Calculated properties

DFT-r2SCAN predicts that thulium disilicate in C2/m, monoclinic (remark: 4f levels left out) has a calculated E$_g$ of 5.5 eV.

r²SCAN+rVV10 predicts that K$_2$Ra$_2$V$_3$F$_{12}$ in P$\bar{3}$m1, trigonal has a calculated E$_g$ of 2.6 eV.

Experiment gives Ga0.6Al0.4As (alloy, F-43m) a band gap of 1.92 eV (film, 296 K, band-edge photoluminescence peak energy, composition by AES). DFT-HSE06 predicts that ordered Ga$_{0.6}$Al$_{0.4}$As in C2, monoclinic has a calculated E$_g$ of 2.0 eV.

an optimally tuned hybrid with spin-orbit coupling gives LaZnNTe in P63mc a calculated E$_g$ of 2.6 eV.

DFT-r2SCAN gives La$_3$FeN$_5$ in I4/mcm, tetragonal a calculated E$_g$ of 0.0 eV.

DFT-r2SCAN gives Ba$_2$IrPt$_2$B$_2$ in C2/m, monoclinic a calculated E$_g$ of 0.0 eV.

DFT-r2SCAN gives Li$_3$AgF$_6$ in R$\bar{3}$, rhombohedral a calculated E$_g$ of 1.4 eV.

DFT-PBE gives Er$_4$Rh$_7$Sn$_6$ in Im$\bar{3}$m, cubic (remark: 4f levels left out) a calculated E$_g$ of 0.0 eV.

DFT-HSE06 predicts that ordered Cs$_{0.5}$Na$_{0.5}$H in Cmce, orthorhombic has a calculated E$_g$ of 3.7 eV.

Experiment gives Sb2SeS2 (alloy, Pnma) a band gap of 1.42 eV (film, optical transmission). DD-r²SCANH with spin-orbit coupling gives Sb$_2$SeS$_2$ in P2$_1$, monoclinic a calculated E$_g$ of 1.9 eV.

r²SCAN+U gives CrTaF$_8$ in C2/c, monoclinic a calculated E$_g$ of 3.6 eV.

In experiments on TlInS2 (C2/c), the band gap is 2.2 eV (indirect). r²SCANh predicts that thallium indium disulfide in Cm, monoclinic has a calculated E$_g$ of 2.7 eV.

DFT-HSE06 predicts that SrTi$_2$N$_2$Br$_4$ in P2$_1$/m, monoclinic has a calculated E$_g$ of 1.5 eV.

HSEsol predicts that RbMg$_2$AlSe$_4$ in Ama2, orthorhombic has a calculated E$_g$ of 3.5 eV.

an optimally tuned hybrid with spin-orbit coupling predicts that Ac$_2$TeSeF$_2$ in P4/nmm, tetragonal has a calculated E$_g$ of 1.8 eV.

DFT-r2SCAN gives orthorhombic barium metaplumbate a calculated E$_g$ of 0.3 eV.

DFT-HSE06 gives Cs2AgVCl6 in P-3m1 a calculated E$_g$ of 2.5 eV.

DFT-PBE gives Ca7Al in Fm-3m a calculated E$_g$ of 0.0 eV.

DFT-HSE06 gives AgHg$_2$InTe$_4$ in I$\bar{4}$2m, tetragonal a calculated E$_g$ of 0.5 eV.

DFT-r2SCAN gives Y$_3$Co$_2$Si$_7$ in Amm2, orthorhombic a calculated E$_g$ of 0.0 eV.

DFT-HSE06 predicts that SrBeO$_2$ in Cmce, orthorhombic has a calculated E$_g$ of 6.1 eV.

r²SCAN+rVV10 gives mercury gallium telluride in I$\bar{4}$2m, tetragonal a calculated E$_g$ of 0.0 eV.

r²SCAN+rVV10 gives CsMnCu3As2 in Pnma a calculated E$_g$ of 0.0 eV.

DFT-HSE06 gives RbBaIrH$_6$ in F$\bar{4}$3m, cubic a calculated E$_g$ of 4.3 eV.